{"compound": "Hg2PBr", "space_group": "R-3m", "method": "PBE+D3(BJ)", "density of states within about 0.2 eV of the Fermi level [states/eV per atom]": 0.323, "mean Fermi velocity [10⁵ m/s]": 6.412}
{"compound": "IrCo2", "space_group": "P-3m1", "system": "+1.6% biaxial strain in the (0001) plane, other dimensions held", "method": "LDA", "density of states within about 0.2 eV of the Fermi level [states/eV per atom]": 1.036, "spin polarisation near the Fermi level [%]": -17.36, "largest spin moment on one atom [μB]": 1.606}
{"compound": "Fe3Co2Ni intermetallic", "space_group": "P-3m1", "system": "+0.75% biaxial strain in the (0001) plane", "method": "PBEsol", "density of states within about 0.2 eV of the Fermi level [states/eV per atom]": 1.229, "spin polarisation near the Fermi level [%]": -75.87, "largest spin moment on one atom [μB]": 2.685, "energy relative to the unstrained cell [meV/atom]": 1.552, "mean in-plane stress, positive in tension [GPa]": 3.156}
{"compound": "cubic ZrN", "method": "LDA", "density of states within about 0.2 eV of the Fermi level [states/eV per atom]": 0.338, "mean Fermi velocity [10⁵ m/s]": 10.11, "Drude plasma energy (mean over directions) [eV]": 8.706, "resistivity times mean free path, ρλ (mean over directions) [10⁻¹⁶ Ω m²]": 6.734, "measured": "ZrN (Fm-3m): plasma energy = 8.07 eV (film, 295 K, Drude-Lorentz fit to published optical spectra)"}